When Ge1 N2 O1 Si1 (Cm) is calculated with PET-MAD-S 1.6+D3(BJ) (machine-learned potential), the volume is 12.7 Å³/atom. When Au7 Zn1 (Fm-3m) is calculated with PBEsol, the volume is 16.7 Å³/atom. When Ca1 Ge4 Ir4 Sr1 (Cmmm) ((001) in-plane biaxial strain of +1%) is calculated with r2SCAN, the volume is 18.7 Å³/atom. We ran MACE-MPA-0 (machine-learned potential) on Cd1 Cu2 Se1 Sn1 Te3 (Cm) (under uniaxial strain of +3% in the [010] direction) and found that its volume is 30.0 Å³/atom. When Al1 Rh2 Zn1 (P4/mmm) is calculated with vdW-DF2, the volume is 14.7 Å³/atom. We ran r2SCAN+rVV10 on 3R-TaSe2 (R3m) (at 6 GPa) and found that its volume is 20.2 Å³/atom. Experimentally, TaSe2 (P63/mmc) at ambient pressure has a volume of 21.75 Å³/atom (diffraction). When Au2 O3 S1 Y2 (Pm) is calculated with SevenNet-0 (machine-learned potential) (remark: doubtful: it relaxed to a cell whose proportions differ from the given one's by over 8%), the volume is 19.2 Å³/atom. When Au2 Rb1 Te2 Tl1 (C2/m) is calculated with r2SCAN, the volume is 32.0 Å³/atom. We ran HSEsol on Ge3 La2 Ni1 (Pmm2) and found that its volume is 21.5 Å³/atom. When Hg2 S1 Se1 Te2 Zn2 (Pm) is calculated with PBEsol, the volume is 27.3 Å³/atom. We ran r2SCAN on K4 S1 Se1 (P4/mmm) and found that its volume is 35.8 Å³/atom. We ran vdW-DF3-opt2 on Be3SnS2Te2 (P3m1) (at 6 GPa) and found that its volume is 18.8 Å³/atom. When Au4 Hg2 La5 Y1 (I4mm) is calculated with PBEsol, the volume is 26.0 Å³/atom. When Al3 Ni2 Ti1 (P-3m1) is calculated with LDA, the volume is 12.9 Å³/atom. When Al5 N2 P3 (R3m) (under uniaxial strain of -1.6% in the [11-20] direction) is calculated with HSE06, the volume is 15.9 Å³/atom. When B1 AlN ((110) in-plane biaxial strain of -2%) is calculated with PBEsol, the volume is 8.0 Å³/atom. In experiments on unstrained AlN (P63mc), the volume is 10.43 Å³/atom (diffraction). When Fr1 Rb3 Se2 (P-4m2) is calculated with MS0, the volume is 46.2 Å³/atom. We ran MACE-MPA-0 (machine-learned potential) on TiRu5 (Cmmm) and found that its volume is 14.3 Å³/atom. When Au2 Ca1 Li2 Y1 (Cm) is calculated with HISS, the volume is 21.7 Å³/atom. When Ba2CaGaO (P4/mmm) is calculated with AM05, the volume is 28.1 Å³/atom. When Au1 Rh2 Ti3 (P4/mmm) is calculated with PET-OMat-S (machine-learned potential), the volume is 15.7 Å³/atom. When Cu1 Hf2 Ru1 (Fm-3m) is calculated with PET-OMAD-S (machine-learned potential), the volume is 16.6 Å³/atom. We ran PET-OMat-S (machine-learned potential) on Mg1 Ni1 Pt1 Zn1 (I-4m2) and found that its volume is 14.1 Å³/atom. We ran HSE06 on Hf3 In1 Zn2 (P4/mmm) (under uniaxial strain of +1% in the [001] direction) and found that its volume is 19.3 Å³/atom.